First-principles data

When Fe2IrAl3 [P4/mmm, No. 123] is calculated with DFT (r2SCAN), the volume per atom is 12 A^3/atom.
When MnBPb [P21/m, No. 11] (spins parallel) is calculated with AM05, the volume per atom is 15 A^3/atom.
We ran DFT (PBEsol) on V2OF5 [C2, No. 5] (-2.4% biaxial strain in the (001) plane) and found that its volume per atom is 12 A^3/atom.
When chalcopyrite magnesium silicon diphosphide is calculated with DFT (PBEsol), the volume per atom is 21 A^3/atom. As measured, it has a volume of 20.65 Å³/atom (diffraction).
When TiSiC2 [P63mc, No. 186] (+0.75% uniaxial strain along [11-20]) is calculated with DFT (r2SCAN), the volume per atom is 12 A^3/atom.
We ran PET-OMAD-S (machine-learned potential) on Li3MoO3F3 [R3, No. 146] and found that its volume per atom is 10 A^3/atom.
We ran GAM on MnRhAsO [Pmmn, No. 59] (spins parallel) and found that its volume per atom is 19 A^3/atom.
When BiAs3Se6 [P21/m, No. 11] (+0.75% biaxial strain in the (001) plane) is calculated with PET-MAD-S 1.6 (machine-learned potential), the volume per atom is 28 A^3/atom.
When Mg4Rh2PtAu [R-3m] is calculated with DFT (r2SCAN), the volume per atom is 15 A^3/atom.
We ran DFT (LDA) on Cd5S4Te [I-4, No. 82] and found that its volume per atom is 25 A^3/atom.
We ran GAM on In4B2P3As3 [P3m1, No. 156] and found that its volume per atom is 23 A^3/atom.
When In2Al5P3As4 [R3m] (at 1 GPa) is calculated with DFT (PBEsol), the volume per atom is 23 A^3/atom.
We ran DFT (PBEsol) on Mn2Rh3Ge [P-3m1, No. 164] (at 6 GPa) and found that its volume per atom is 13 A^3/atom.
When BaTiAs2 [P63/mmc, No. 194] is calculated with DFT (PBEsol), the volume per atom is 24 A^3/atom.
We ran MACE-MPA-0 (machine-learned potential) on cadmium tellurate [Pmn21, No. 31] and found that its volume per atom is 15 A^3/atom.
We ran AM05 on RbTaP2O8 [C2/m] and found that its volume per atom is 16 A^3/atom.
When Mg4Sc5Ni [P4/mmm, No. 123] (+2% uniaxial strain along [001]) is calculated with DFT (LDA), the volume per atom is 21 A^3/atom.
We ran DFT (r2SCAN) on SrAu3Ge [P4/nmm] and found that its volume per atom is 22 A^3/atom. In the lab, it shows a volume of 21.52 Å³/atom (110 K, diffraction).
When Be2Mg3Se2Te3 [R3m, No. 160] is calculated with PET-OMat-S (machine-learned potential), the volume per atom is 27 A^3/atom.
We ran DFT (r2SCAN) on Mn3FePdNi3 [P4mm] and found that its volume per atom is 13 A^3/atom.
We ran DFT (PBEsol) on In4AlP3Sb2 [Imm2, No. 44] (at 2 GPa) and found that its volume per atom is 27 A^3/atom.
When FePt2Ni [P4/mmm, No. 123] (+0.75% biaxial strain in the (001) plane) is calculated with PET-OMat-S (machine-learned potential), the volume per atom is 14 A^3/atom.
When MoTaS4 [P-6m2] (-1.5% uniaxial strain along [0001]) is calculated with rev-vdW-DF2, the volume per atom is 18 A^3/atom.
We ran PBEsol+SOC on Ti5Ta [P-62m, No. 189] (+1.2% uniaxial strain along [0001]) and found that its volume per atom is 17 A^3/atom.